Computed values

We ran GGA-PBEsol on HfZrN2 [R-3m] and found that its density of states within about 0.4 eV of the Fermi energy is 0.313 states/eV per atom and its energy relative to the P$\bar{3}$m1 ordering is -6.560 meV atom⁻¹.

When ordered Cd$_{0.5}$Hg$_{0.5}$Te [R3m, #160] is calculated with GGA-PBEsol, the atomic volume is 34 A^3/atom.

We ran DFT-LDA on ordered Mg$_{0.375}$Zn$_{0.625}$O [Pm, #6] (remark: doubtful: it includes the strain energy of another functional's geometry) and found that its ΔH$_f$ is -2.2 eV atom⁻¹.

When rock-salt NaBr [Fm-3m] (+2.4% biaxial strain in the (001) plane) is calculated with HSE06@PBE, the calculated E$_g$ (direct) is 5.052 eV. As measured, unstrained NaBr (Fm-3m) has a band gap of 7.1 eV.

We ran r2SCAN+rVV10 on CPbSiTe [R3m, #160] and found that its ΔH$_f$ is 0.6 eV atom⁻¹.

We ran GGA-PBEsol on cassiterite (O$_2$Sn) and found that its ρ$_{calc}$ is 6.807 g/cm³, its mean nearest-neighbour distance is 2.070 Å, its lattice parameter a is 4.778 Å, its unit cell dimension c is 3.221 Å and its average nearest-neighbor distance at the 6-coordinate Sn site is 2.073 Å. When it is measured, the density is 6.992 g/cm³ (cassiterite, X-ray density) and a = 4.737, c = 3.185 Å (tetragonal).

We ran r2SCAN meta-GGA on Si$_5$Sn [P3m1, #156] and found that its bulk modulus K is 83 GPa.

We ran SevenNet-l3i5 (machine-learned potential) on Cr$_6$N$_2$PdRu [P4/mmm, #123] and found that its ΔH$_f$ is -0.3 eV atom⁻¹.

When AlC$_2$Ta$_3$ [P6$_3$/mmc, #194] (biaxially strained by +3.6% in the (0001) plane) is calculated with MACE-MPA-0 (machine-learned potential), the E$_{strain}$ is 45.31 meV atom⁻¹ and the mean in-plane stress σ$_∥$ (positive = tensile) is 14.51 GPa.

We ran LDA (VWN) on HfSb [Pm$\bar{3}$m, #221] (keeping the HfPb lattice) and found that its density of states within about 0.2 eV of the Fermi energy is 1.104 states/eV per atom and its average Fermi velocity is 4.358 10⁵ m/s.

When hexagonal BN (ε = +3% along [1$\bar{1}$00], all other strain components zero) is calculated with GW (G₀W₀@PBE), the calculated E$_g$ (direct) is 4.910 eV. Measurements on BN (hexagonal (h-BN), P63/mmc) find a smallest direct gap of 6.45 eV (film, doped, 300 K, photocurrent excitation spectroscopy).

We ran revPBE on Mg$_3$Sn [Pm$\bar{3}$m, #221] and found that its ΔH$_f$ is -0.1 eV atom⁻¹.

We ran WC on a two-dimensional (2D) nanosheet of BiBr$_6$V (uniaxial Δa/a$_0$ = +1%, with a the shortest lattice vector) and found that its maximum local spin moment is 1.859 μB.

We ran GGA-PBE on B2 NiMn [Pm-3m] (on the lattice of NiAl) and found that its magnetization M is 2.2 μB per atom.

When Hf$_2$N$_7$Zr$_5$ [C2/m, #12] (biaxially strained by -1.2% in the (010) plane) is calculated with PET-OMat-S (machine-learned potential), the E$_{strain}$ is 4.960 meV atom⁻¹ and the mean in-plane stress σ$_∥$ (positive = tensile) is -5.578 GPa.

When HfTi3O8 [C222] (+0.75% uniaxial strain along [100]) is calculated with SCAN, the calculated E$_g$ (direct) is 2.645 eV.

When H$_4$MgSr [Cmc2$_1$, #36] (P = 6 GPa) is calculated with GGA-PBE, the lattice parameter a is 3.892 Å, the unit-cell parameter b is 12.81 Å, the unit cell dimension c is 5.291 Å, the ρ$_{calc}$ is 2.919 g/cm³, the mean nearest-neighbour distance is 1.946 Å and the minimum distance from Sr to its nearest neighbors is 2.339 Å. Experimentally, H4MgSr (Cmc21) has a = 3.966, b = 13.685, c = 5.575 Å (295 K, neutron powder diffraction, on the paper's own axes).

We ran GGA-PBEsol on CuPt-ordered InGaP2 [R3m] and found that its atomic volume is 23 A^3/atom.

When Ge$_2$O$_8$SiZr [C2/m, #12] is calculated with DFT-LDA, the ΔH$_f$ is -2.6 eV atom⁻¹.

We ran GGA-PBEsol on ordered W$_{0.5}$Mo$_{0.5}$N [P3m1, #156] and found that its lattice parameter a is 2.836 Å, its unit cell dimension c is 11.41 Å, its ρ$_{calc}$ is 12.87 g/cm³, its mean nearest-neighbour distance is 2.147 Å, its minimum distance from W to its nearest neighbors is 2.123 Å and its longest W bond length in the first coordination shell is 2.231 Å.

We ran PBE+D3(BJ) on CuIn$_2$ [I4/mmm, #139] and found that its lattice parameter a is 3.092 Å, its unit cell dimension c is 12.48 Å, its ρ$_{calc}$ is 8.162 g/cm³ and its mean nearest-neighbour distance is 2.835 Å.

When TiSiC2 [P3m1] (P3m1 order with 25% unlike pairs) is calculated with GGA-PBE, the ΔH$_f$ is -0.2 eV atom⁻¹.

We ran r2SCAN meta-GGA on InN$_3$ScY [I4mm, #107] (biaxially strained by +2% in the (100) plane) and found that its unit cell dimension c is 14.33 Å, its ρ$_{calc}$ is 6.020 g/cm³, its mean nearest-neighbour distance is 2.281 Å and its (100) out-of-plane strain is -1.022 %.

We ran DFT-LDA on Ti3Al [P63/mmc] (+3.6% shear strain between [0001] and [1-100]) (remark: without LO-TO splitting) and found that its ω$_{max}$(Γ) is 331 cm⁻¹.

We ran rSCAN on ordered MnSe$_{0.5}$Te$_{0.5}$ [P2/m, #10] (+3% axial strain in the [001] direction) and found that its maximum local spin moment is 4.288 μB.

We ran MEAM (force field) on Cu and found that its arithmetic mean of the Voigt and Reuss shear moduli is 51.51 GPa, its Young's modulus (Voigt–Reuss–Hill average) is 137.9 GPa, its stiffness matrix element C11 is 176.4 GPa, its stiffness matrix element C12 is 125.3 GPa and its stiffness matrix element C44 is 82.07 GPa. Experiment gives Cu (Fm-3m) a shear modulus of 48 GPa (polycrystal, 293 K), a Young's modulus of 124 GPa (wire), a C11 of 168.4 GPa (single crystal, 300 K, adiabatic), a C12 of 122.5 GPa (fcc, single crystal, listed beside 0 K calculations) and a C44 of 75.39 GPa (single crystal, 300 K).

When GaN5O14 [I-4] (+1.5% biaxial strain in the (001) plane) is calculated with r2SCAN+D3(BJ), the lattice parameter a is 9.325 Å, the unit cell dimension c is 5.678 Å, the ρ$_{calc}$ is 2.447 g/cm³, the mean nearest-neighbour distance is 1.266 Å, the minimum distance from Ga to its nearest neighbors is 1.879 Å and the longest Ga bond length in the first coordination shell is 1.879 Å. Experimentally, unstrained GaN5O14 (I-4) has a = 9.277, c = 6.115 Å (single crystal, 298 K, single-crystal X-ray diffraction).

We ran WC on MgNi$_3$O$_4$ [R$\bar{3}$m, #166] (remark: doubtful: it includes the strain energy of another functional's geometry) and found that its ΔH$_f$ is -1.4 eV atom⁻¹.

We ran rVV10 on AsBrSn$_2$ [Amm2, #38] (P = 1.5 GPa) and found that its average Fermi velocity is 4.208 10⁵ m/s.

When B32 CdLi is calculated with GGA-PBEsol, the stiffness matrix element C44 is 37.77 GPa and the Voigt-Reuss-Hill Poisson ratio ν$_{VRH}$ is 0.307.

When BaF$_6$Li$_2$Sr [P4/mmm, #123] is calculated with PBE0@PBE, the calculated E$_g$ (direct) is 9.793 eV.

When Cs$_2$I$_6$InLi [P4/mmm, #123] is calculated with revPBE+D3(BJ) (remark: doubtful), the density of states within about 0.2 eV of the Fermi energy is 0.236 states/eV per atom.